First-principles data

hexagonal TiTa8AlC6 (titanium tantalum aluminum carbide) [P-6m2], +1.2% (0001) biaxial strain
functional: MACE-MPA-0 (machine-learned potential)
energy relative to the unstrained cell: 5.692 meV/atom
mean in-plane stress, positive in tension: 5.784 GPa

trigonal MgZn2S3 (magnesium zinc sulfide) [P3m1], under an applied pressure of 2 GPa
functional: MACE-MPA-0 (machine-learned potential)
volume: 21 Å³/atom

LiIrZn2 [Fm-3m]
functional: GGA-PBE
remark: without LO-TO splitting
highest zone-center phonon frequency: 376 cm-1

tetragonal chromium nitride [I4/mmm], [110], [001] shear strain component = +0.75%
functional: GGA-PBE
largest spin moment on one atom: 2.255 μB
energy relative to the unstrained cell: 0.223 meV/atom
shear stress: 0.704 GPa
expt.: unstrained CrN (orthorhombic antiferromagnetic, Pnma): ordered moment 2.36 μB (for Cr, neutron diffraction)

trigonal ordered VS1.5Te0.5 [P3m1], fixed Mo2S3Te cell
functional: HSEsol
calculated band gap: 0.0 eV

Nb2O5 [P2/m], -3% uniaxial strain along [010], other dimensions held
functional: GGA-PBE
mean electron effective mass: 0.66 m_e
expt.: Nb2O5 (α): electron mass 4 m_e (oxygen-deficient, n-type, Seebeck effect)

tetragonal N8 Si5 Zr1 [I-4]
functional: PET-OMat-S (machine-learned potential)
volume: 11 Å³/atom

monoclinic ordered Cd0.75Zn0.25Se0.5Te0.5 [Cm], under uniaxial strain of -2% in the [001] direction
functional: DFT-LDA
mean electron effective mass: 0.05 m_e

tetragonal ordered Sr0.5Ca0.5HfO3 [P4/mmm]
functional: rSCAN
mean electron effective mass: 0.50 m_e

orthorhombic Al1 B1 N2 [Pmmn]
functional: r²SCAN
calculated smallest direct gap: 4.088 eV

orthorhombic Ti2VWSi8 (titanium vanadium tungsten silicide) [C222], -2% (001) biaxial strain
functional: CHGNet 0.3.0 (machine-learned potential)
energy relative to the unstrained cell: 7.804 meV/atom
mean in-plane stress, positive in tension: -4.873 GPa

hexagonal C3 Hf4 Si1 [P6_3/mmc], fixed Ta4C3Si cell
functional: GGA-PBEsol
remark: doubtful
density of states within about 0.4 eV of the Fermi level: 0.174 states/eV per atom

CdBiO2Cl [Cmcm]
functional: PBE0@PBE
calculated smallest direct gap: 3.902 eV

rhombohedral Al7Te10 (aluminum telluride) [R32], +0.5% (10-10) biaxial strain
functional: PET-OMat-S (machine-learned potential)
volume: 34 Å³/atom

hexagonal antimony triiodide [P6_3], under uniaxial strain of -3.6% in the [11-20] direction
functional: r²SCAN+D3(BJ)
energy relative to the unstrained cell: 2.942 meV/atom
uniaxial stress, positive in tension: -0.627 GPa

cubic F6 Fe3 O6 Sb4 [I-43m]
functional: r²SCAN
largest spin moment on one atom: 3.720 μB

tetragonal ordered BaZr0.5Ti0.5O3 [P4/mmm]
functional: RPBE
calculated band gap: 1.9 eV
expt.: BaZr0.5Ti0.5O3 (alloy, Pm-3m): band gap 3.3 eV (diffuse reflectance)

bismuth telluride, atomically thin sheet
functional: optB88-vdW
ionization energy: 5.6 eV

hexagonal CsInO2 (cesium indium oxide) [P6_3/mmc]
functional: GW (G₀W₀@PBE)
calculated smallest direct gap: 3.349 eV

monoclinic Cu1 H2 In1 O2 [C2]
functional: AM05
density of states within about 0.2 eV of the Fermi level: 0.038 states/eV per atom

PdPt3Si4 [Amm2]
functional: GGA-PBEsol
density: 11.71 g/cm³
mean distance to the nearest neighbour: 2.431 Å
lattice constant a: 3.397 Å
lattice constant b: 6.782 Å
lattice constant c: 9.896 Å
mean distance from the Pt site to its 6 nearest neighbours: 2.511 Å

orthorhombic F4 I1 N1 Sn2 [Pmmm]
functional: GGA-PBE
calculated band gap: 0.0 eV

HfWO4 [P21], +1.5% biaxial strain in the (001) plane
functional: GGA-PBE
lattice constant a: 5.154 Å
lattice constant b: 5.117 Å
lattice constant c: 5.248 Å
density: 10.47 g/cm³
mean distance to the nearest neighbour: 2.073 Å
shortest distance from Hf to its first shell of neighbours: 2.066 Å

monoclinic ordered GeS0.375Se0.25Te0.375 [C2/m]
functional: r²SCAN
remark: doubtful: the gap is so narrow that the bands may be inverted
mean electron effective mass: 0.24 m_e

orthorhombic Fe-Ni compound Fe5Ni3 [C222], -1% (001) biaxial strain
functional: GGA-PBEsol
calculated band gap: 0.0 eV

orthorhombic C1 Fe1 O4 Pb1 [Cmce]
functional: PBE+U
volume: 13 Å³/atom

hcp Co [P63/mmc]
functional: r²SCAN
net magnetic moment: 1.7 μB/atom
expt.: saturation moment per atom 1.72 μB (from saturation magnetisation)

tetragonal NaCo2BiO6 (sodium cobalt bismuth oxide) [P4mm]
functional: r²SCAN
largest spin moment on one atom: 2.970 μB

hexagonal Hf-Cr-Ir compound Hf2Cr3Ir [P6_3/mmc]
functional: GGA-PBE
volume: 15 Å³/atom

tetragonal zircon bismuth vanadate
functional: MACE-MPA-0 (machine-learned potential)
energy relative to the I41/a structure: -21.12 meV/atom

rhombohedral Al2 B1 Ga2 P5 [R3m], under uniaxial strain of -1.5% in the [11-20] direction
functional: GGA-PBE
volume: 19 Å³/atom

PbZnS2 [P3m1]
functional: PBE+U
hole mass (harmonic mean over directions): 0.618 m_e